Simulation summary

| Crystal | Case | Method | Computed smallest direct gap [eV] | observed |
|---|---|---|---|---|
| cubic TiSrO3 | -1.5% (111) biaxial strain | RPBE | 2.233 | unstrained TiSrO3 (cubic perovskite, Pm-3m): smallest direct gap = 3.77 eV (single crystal, 300 K, spectroscopic ellipsometry) |
| α-NaOH | 1.5 GPa | HSE06@PBE | 4.807 | - |